Computed values

When unstrained CuPN2 (I-42d) is measured, a = 4.503, c = 7.616 Å (powder X-ray diffraction). At the DFT (r2SCAN) level, CuPN2 in I-42d (-2.4% biaxial strain in the (110) plane) shows a lattice constant a of 4.455 Å, a lattice constant c of 7.508 Å, a density of 5.468 g/cm³, a mean distance to the nearest neighbour of 1.735 Å, a shortest distance from P to its first shell of neighbours of 1.633 Å and a longest distance from P to its first shell of neighbours of 1.639 Å. According to hybrid DFT (HSE06), La2Ir2Ni in Immm (ε_biax = +4.5% in the (001) plane) has a calculated band gap of 0.00 eV. At the hybrid DFT (HSE06) level, ordered RaSr0.5Ca0.5Br4 in C2/m (+1% [010] uniaxial strain) shows a calculated band gap of 5.08 eV. In the lab, MgS (Fm-3m) shows a bulk modulus of 78.9 GPa. According to PET-MAD-S 1.6 (machine-learned potential), MgS in F-43m has a bulk modulus of 58 GPa. At the DFT (PBEsol) level, PdNi3Si2 in P4mm shows a formation energy of -0.62 eV per atom. At the DFT (r2SCAN) level, Pb3Hg3SeTe5 in Pmm2 (on the lattice of Cd3Hg3SeTe5) shows a calculated band gap of 0.58 eV. According to DFT (r2SCAN), FrRuF6 in R-3 has a magnetic moment of 0.38 μB per atom. At the BEEF-vdW level, MoPt3 in P4/mmm shows a density of states within about 0.2 eV of the Fermi level of 0.777 states/eV per atom and a mean Fermi velocity of 5.387 10⁵ m/s. As measured, VNi3 (I4/mmm) has a volume of 11.31 Å³/atom (diffraction). According to hybrid DFT (HSE06), D022 VNi3 in I4/mmm has a volume of 10.8 Å³ per atom. At the hybrid DFT (HSE06) level, Ti2AlC MAX phase in P63/mmc shows a volume of 13.7 Å³ per atom. At the r2SCAN-L level, LiRuF6 in P312 ((0001)-plane biaxial strain: +2.4%, cell clamped out of plane) shows a largest spin moment on one atom of 2.083 μB, an energy relative to the unstrained cell of 1.399 meV/atom and a mean in-plane stress, positive in tension of 1.858 GPa. According to hybrid DFT (HSE06), YAuGa in P63/mmc has a calculated band gap of 0.00 eV. According to mBEEF, TiVGe in P-62m has a volume of 15.2 Å³ per atom. According to PET-OMAD-S (machine-learned potential), NiAs-type SnCu in P63/mmc (shear strain of +4.5% between the [0001] and [11-20] directions) has an energy relative to the unstrained cell of 5.408 meV/atom and a shear stress of 2.133 GPa. According to SevenNet-0+D3(BJ) (machine-learned potential), In2Bi2Se5 in P-3m1 (ε_biax = -3% in the (0001) plane) has a volume of 26.2 Å³ per atom. According to DFT (r2SCAN), PoGa2Se4 in I4/m has a formation energy of -0.55 eV per atom.